DFT (PBEsol) run on W2Ru3Ni (Cm) finished: volume = 13.8 Å³/atom
MACE-MPA-0 (machine-learned potential) run on HfTiAl (P63/mmc) finished: volume = 18.2 Å³/atom
hybrid DFT (HSE06) run on Pt5 Zn3 (Pbam) finished: volume = 14.6 Å³/atom
BEEF-vdW run on Au1 Fe1 Sb4 (P2/m) finished: volume = 24.0 Å³/atom
DFT (PBEsol) run on Ti3C2Si (P63/mmc), at 1.5 GPa finished: volume = 11.7 Å³/atom; vs measured: Ti3C2Si (P63/mmc) at ambient pressure: volume 11.96 Å³/atom (diffraction)
rVV10 run on C4H5NO4S (P-1) finished: volume = 9.9 Å³/atom; vs measured: volume 10.29 Å³/atom (150 K, diffraction)
hybrid DFT (HSE06) run on Sc3AsS3 (Cm) finished: volume = 29.3 Å³/atom
DFT (PBEsol) run on Ge2 La1 Pt1 Si1 (I4mm) finished: volume = 19.2 Å³/atom
DFT (PBEsol) run on Fe3 Ge1 Sn2 (P6/mmm), ↑↑ spin arrangement finished: volume = 16.2 Å³/atom
rev-vdW-DF2 run on Pt3HfTeSe7 (P3m1), at 1 GPa finished: volume = 22.0 Å³/atom
DFT (r2SCAN) run on Ti6CuRhPt4 (Pmmm) finished: volume = 15.0 Å³/atom
DFT (PBEsol) run on Co1 Fe3 Ni2 Pt2 (Pmmm), +1.5% [100] uniaxial strain finished: volume = 12.1 Å³/atom
DFT (PBEsol) run on Ba1 Ir1 La2 (R-3m) finished: volume = 38.4 Å³/atom
GFN1-xTB (tight binding) run on anatase TiO2 (I41/amd), -1.5% uniaxial strain along [100] finished: volume = 10.2 Å³/atom; vs measured: unstrained TiO2 (I41/amd): volume 12.01 Å³/atom (diffraction)
DFT (PBEsol) run on Au1 Nb4 (Fmmm), +1.2% [001] uniaxial strain finished: volume = 17.3 Å³/atom
hybrid DFT (HSE06) run on C2 N2 Ru1 W3 (P3m1) finished: volume = 10.2 Å³/atom
PET-OMat-S (machine-learned potential) run on As2 Ba1 Pd2 (C2/m), at a pressure of 3 GPa finished: volume = 20.9 Å³/atom
GFN1-xTB (tight binding) run on Al2 Ga4 In1 P7 (R3m) finished: volume = 22.5 Å³/atom
DFT (PBEsol) run on Ag1 Cu1 Ge1 Te4 Zn1 (I-4), (001)-plane biaxial strain: +1% finished: volume = 28.2 Å³/atom
DFT (r2SCAN) run on Ga2 N1 Zn4 (I41/amd) finished: volume = 14.6 Å³/atom
DFT (PBEsol) run on Mo3 Ni2 O8 (P63mc) (remark: doubtful: a label or description may not fit the structure that was computed) finished: volume = 11.0 Å³/atom
DFT (PBEsol) run on Pd5Sn2 (P4/mmm) finished: volume = 16.9 Å³/atom
rSCAN run on La2 Mg1 O5 Pb1 (Immm) finished: volume = 15.0 Å³/atom
DFT (PBEsol) run on Al4NP2As (P3m1) finished: volume = 18.3 Å³/atom
SevenNet-0 (machine-learned potential) run on Co2 Ir1 Nb1 (Amm2), -1% [010] uniaxial strain finished: volume = 13.2 Å³/atom
PBEsol+D3(BJ) run on Bi1 I2 (C2/m) finished: volume = 36.8 Å³/atom
r2SCAN+D3(BJ) run on Se2 Sn1 Zn1 (P3m1), at a pressure of 4 GPa finished: volume = 24.8 Å³/atom
DFT (r2SCAN) run on Al6 Cu1 Ir3 (P3m1), (0001)-plane biaxial strain: +1% finished: volume = 15.6 Å³/atom
EAM (force field) run on TiCo4Al3 (I4/mmm) finished: volume = 13.5 Å³/atom
MACE-MPA-0 (machine-learned potential) run on Pb3 S1 Se1 Te1 (C2/m), (100)-plane biaxial strain: +1.2% finished: volume = 31.3 Å³/atom
MACE-MPA-0 (machine-learned potential) run on Sc3Ni2Ag (P4/mmm) finished: volume = 17.4 Å³/atom
vdW-DF-C09 run on Sn1 Te2 (R-3m) (remark: doubtful: it relaxed to a cell whose proportions differ from the given one's by over 8%) finished: volume = 31.3 Å³/atom